First-principles data

Fe6CoW in #69 by HSE06 (remark: doubtful: it relaxed to a cell whose proportions differ from the given one's by over 8%) => net spin moment 2.3 μB per atom
copper molybdate in #63, uniaxial [100] strain of +1.6% by HSE03 => net spin moment 0.2 μB per atom
In2NiO4 spinel, magnetic moments reversed on every other (001) plane by r2SCAN => net spin moment 0.0 μB per atom
Mn2PbF6 in #162 by r2SCAN+rVV10 => net spin moment 1.1 μB per atom
Nb2Mo5Co in Pmmm by PBEsol => net spin moment 0.2 μB per atom
Hf2MnPt9 in P4/mmm, spins alternating (110) planes by r2SCAN => net spin moment 0.0 μB per atom
Rh2MnSeO8 in #10, fixed MnRh2TeO8 cell by HSE06 => net spin moment 0.1 μB per atom
CeHI2 in #160 by rVV10 => net spin moment 0.2 μB per atom
KErO2 in R-3m, +1.6% uniaxial strain along [0001] by vdW-DF2 => net spin moment 0.8 μB per atom
Nb2CoLaO7Br in #123 by PBEsol => net spin moment 0.2 μB per atom
FeS6F2 in #2, magnetic moments reversed on every other (100) plane by r2SCAN0 => net spin moment 0.0 μB per atom
RuSr2LiO6 in #87 by r2SCAN+SOC => net spin moment 0.1 μB per atom
CrNaF6 in #225, fixed NaMoF6 cell by MS-PBEl => net spin moment 0.1 μB per atom
RuMnGdSi2 in #119 by PBEsol => net spin moment 0.9 μB per atom
CuMnO2 in P-1, +2% uniaxial strain along [100] by r2SCAN => net spin moment 0.0 μB per atom
GaAlMn2Ge2 in #74, FM state by PBEsol => net spin moment 0.5 μB per atom
MnRb2Br4 in #139 by HSE06 (remark: not the ground state) => net spin moment 0.7 μB per atom
Sc2TaMn2 in Cmmm by BEEF-vdW => net spin moment 0.2 μB per atom
IrFeNb2 in #123 by PBEsol+SOC (remark: doubtful) => net spin moment 0.3 μB per atom
Mo2Y2O7 pyrochlore, uniaxial [001] strain of +1.6% by PBEsol => net spin moment 0.4 μB per atom
Gd2C in R-3m, -2% uniaxial strain along [0001] by PBEsol+U => net spin moment 5.1 μB per atom; vs experiment: unstrained Gd2C (anti-CdCl2-type layered rhombohedral, R-3m): saturation moment per atom 5.2 μB (single crystal, 2 K, vibrating sample magnetometry)
VCrF6 in #148 by HSE06 => net spin moment 0.6 μB per atom
In8PdCe2 in #123, under an applied pressure of 4 GPa by PBEsol => net spin moment 0.1 μB per atom
MnBiF6 in #148 by PBEsol (remark: doubtful: it relaxed to a cell whose proportions differ from the given one's by over 8%) => net spin moment 0.5 μB per atom
vanadium tetrafluoride in #14, magnetic moments reversed on every other (001) plane by r2SCAN => net spin moment 0.0 μB per atom
MnMgO2 in #11, strained +2.25% in shear between [100] and [010] by mBJ => net spin moment 0.0 μB per atom
GaMn2Nb in #225 by WC => net spin moment 0.9 μB per atom
EuMg5 in F-43m by HSE06 => net spin moment 1.2 μB per atom
Gd3Si7 in #65 by HSEsol => net spin moment 2.1 μB per atom
Pt3GdGe in #99, fixed ScPt3Ge cell by HISS => net spin moment 1.4 μB per atom
GaCrCo2O6 in #146 by PBEsol+SOC => net spin moment 0.3 μB per atom
Ti2H3Br3 in #38 by r2SCAN+D3(BJ) => net spin moment 0.1 μB per atom